Simulation summary

We ran r2SCAN+rVV10 on BiSc(BO3)2 in R-3 and found that its calculated band-gap energy is 4.19 eV.
We ran r2SCAN on C14 ZrFe2 in P63/mmc and found that its modulus of rigidity is 82 GPa and its Young's modulus E is 205 GPa. As measured, ZrFe2 (Fd-3m) has a shear modulus of 73.9 GPa (polycrystal, sound velocities) and a Young's modulus of 186 GPa (polycrystal, sound velocities).
We ran r2SCAN on the (101) surface of ZrTiC in C2/m and found that its γ_surf is 1.90 J/m2.
When PtC8S4F12 in P2_1/c is calculated with r2SCAN+D4, the incompressibility is 11 GPa.
When Sc6TeO12 in R-3 (element: O) is calculated with r2SCAN-L, the site-averaged isotropic magnetic shielding of ¹⁷O is -109 ppm and the σ(¹⁷O) spread between sites is 166 ppm.
When Ag2CuPSe4 in I-4 is calculated with r2SCAN, the density is 5.57 g/cm³, the energy relative to competing phases is 13 meV atom⁻¹ and the cohesive energy of the solid is 3.06 eV atom⁻¹.
When V3Al2C in P4_132 is calculated with r2SCAN, the net magnetic moment μ is 0.00 μB/atom.
We ran a learned potential, quasi-harmonic to first order, on a structure that the potential relaxed and DFT didn't on ordered ZnSe0.25S0.75 in I-42m and found that its thermal expansion coefficient along the c axis at 300 K from a machine-learned potential is 5.8 ppm/°C.